| Compound | Space group | Theory | G-modulus [GPa] | Elastic modulus [GPa] | experiment |
|---|---|---|---|---|---|
| InMg2CuS4 | Pmn21, #31 | r2SCAN+rVV10 | 22 | 60 | - |
| Cd4HgS5 | I-4, #82 | r2SCAN | 17 | 46 | - |
| Y5Sb4S | R-3m, #166 | r2SCAN | 43 | 106 | - |
| Lu2Si2O7 | P43212, #96 | r2SCAN | 82 | 212 | Lu2Si2O7 (beta (type C), C2/m): Young's modulus 198 GPa (ceramic, 300 K, nanoindentation) |